Calculated properties

Crystal  Space group  System  Functional  Remark  Result  experiment
Nb36CrSi23  Pmm2  -  PBEsol  -  bulk modulus K 206 GPa  -
FeB-type hafnium monoboride(102) slab  Pnma  -  r2SCAN  on the B side of (102), next to Hf  r2SCAN dissociative adsorption energy of CH4 (adjacent fragments) -1.67 eV  -
YCuSe2(102) slab  P21/c  -  r2SCAN  -  ionization potential (IP) 4.90 eV  -
CsTl3Se2  C2/m  -  r2SCAN  -  volume per atom 36.5 Å³/atom  -
Sb2Se2S  R-3m  Bi incorporated on the Se sublattice  the study of a defect (r2SCAN+rVV10, against HSE06's band edges)  -  ΔH_f of the defect at E_F = E_VBM + E_g/2 in its most favorable growth limit 0.75 eV  -
KAg2AsO4  I-42m  -  r2SCAN+rVV10  -  area fraction of {001} facets in the Wulff shape 7.9 %  -
tetragonal double perovskite Sr2CaWO6  -  -  HSE06  -  volume per atom 13.8 Å³/atom  Sr2CaWO6 (P21/c): volume 13.84 Å³/atom (293 K, diffraction)
MgHg4Te5  I-4m2  -  r2SCAN+rVV10  -  calculated density 7.05 g/cm3; formation energy ΔE_cp relative to the most competing phases 7 meV atom⁻¹; E_coh 2.04 eV/atom  -
wolframite-type nickel tungsten oxide  -  -  r2SCANh  -  total magnetic moment per atom 0.00 μB per atom  -
ScZr2N3  P63mc  -  r2SCAN  -  formation energy -2.05 eV/atom  -
LiCd2InSe4  Pmn21  -  r2SCAN  -  calculated density 4.98 g/cm3; formation energy ΔE_cp relative to the most competing phases -1 meV atom⁻¹; E_coh 2.94 eV/atom  -
BaPt  Fm-3m  -  r2SCAN  -  calculated smallest direct gap 0.52 eV  -